DFT results

GeSi2N4 in Pm by GGA-PBEsol => CBM effective mass 0.42 m_0
rhombohedral Tl₃SbS₃ in R3m, shear strain of +6.75% between the [0001] and [11̄00] directions by GGA-PBE (remark: doubtful: the k-points may have missed a band edge, or a crossing of bands) => CBM effective mass 0.28 m_0 [expt.: unstrained Tl3SbS3 (R3m): electron mass = 0.12 m_e (10 K, from exciton line shapes in wavelength-modulated reflection)]